{"formula": "Bi3 Na3 Sr2 Yb1", "sg": "Amm2, No. 38", "xc": "r²SCAN+rVV10", "atomic volume [Å³ per atom]": 32}
{"formula": "C12H13N3", "sg": "P-1, No. 2", "xc": "r²SCAN+rVV10", "atomic volume [Å³ per atom]": 9}
{"formula": "Mg2Ag5Zn2", "sg": "P-6m2", "xc": "r2SCAN", "atomic volume [Å³ per atom]": 17}
{"formula": "C13H4O2S5", "sg": "P-1, No. 2", "xc": "r²SCAN+rVV10", "atomic volume [Å³ per atom]": 13, "experimental value": "volume 13.78 Å³/atom (296 K, diffraction)"}
{"formula": "Co2 Ga3 Ti3", "sg": "P-62m, No. 189", "xc": "r2SCAN", "atomic volume [Å³ per atom]": 14}
{"formula": "O5 Ra2 Sc2", "sg": "Pbam, No. 55", "xc": "r2SCAN", "atomic volume [Å³ per atom]": 16}
{"formula": "Ca1 La1 Ni2", "sg": "Amm2, No. 38", "xc": "r2SCAN", "atomic volume [Å³ per atom]": 22}
{"formula": "Np1 Pt3 Rb2 S6", "sg": "Fmmm, No. 69", "xc": "r²SCAN+rVV10", "atomic volume [Å³ per atom]": 24}
{"formula": "K3NaMgCl6", "sg": "R-3c", "xc": "r²SCAN+rVV10", "atomic volume [Å³ per atom]": 26}
{"formula": "SrCaPdAg", "sg": "Amm2", "xc": "r2SCAN", "atomic volume [Å³ per atom]": 27}
{"formula": "Ag2 Cl8 Ni1 Sr1", "sg": "P2/m, No. 10", "xc": "r²SCAN+U+rVV10", "atomic volume [Å³ per atom]": 24}
{"formula": "Ca1 Ge2 Pd1 Ru1", "sg": "I-4m2, No. 119", "xc": "r2SCAN", "atomic volume [Å³ per atom]": 18}